* La<sub>2</sub>O<sub>3</sub> (space group #62), +0.5% biaxial strain parallel to (100): GGA-PBEsol volume 15.5 Å³ per atom [experiment: unstrained La2O3 (Ia-3): volume = 18.62 Å³/atom (diffraction)]